Simulation summary

We ran MACE-MPA-0 (machine-learned potential) on ordered LiTa0.5Nb2.5O8 (space group P1, triclinic) and found that its ΔEf is -2.75 eV atom⁻¹.
We ran BEEF-vdW on Ta2ZnAl (space group Amm2, orthorhombic) ((001) plane strained biaxially by +1%) and found that its electronic density of states near the Fermi level (within about 0.2 eV) is 0.493 states/eV per atom, its mean magnitude of the group velocity on the Fermi surface is 3.723 10⁵ m/s, its strain energy is 3.147 meV atom⁻¹ and its direction-averaged in-plane stress σip (positive for tension) is 3.117 GPa.
When Sr3SSe2 (space group Immm) is calculated with LDA, the volume per atom is 27.7 Å3/atom.
We ran PET-MAD-S 1.6 (machine-learned potential) on Mg2Zn4SeS4Te (space group P3) and found that its ΘD (elastic) is 294.9 K.
We ran PBEsol on InAl2BN4 (space group P-42m, tetragonal) ((001) plane strained biaxially by +3%) and found that its volume per atom is 10.5 Å3/atom.
We ran HSE06 on BaSrSe2O6 (space group R-3) and found that its ΔEf is -1.85 eV atom⁻¹.
When Zn3SeTe2 (space group P6_3mc, hexagonal) is calculated with evGW0@r2SCAN, the theoretical direct band gap is 1.907 eV.
We ran HLE17 on CaSnO3 (space group Imma, orthorhombic) and found that its theoretical E_gap is 2.72 eV. Experimentally, CaSnO3 (Pnma) has an optical gap of 4.44 eV (at an unstated temperature).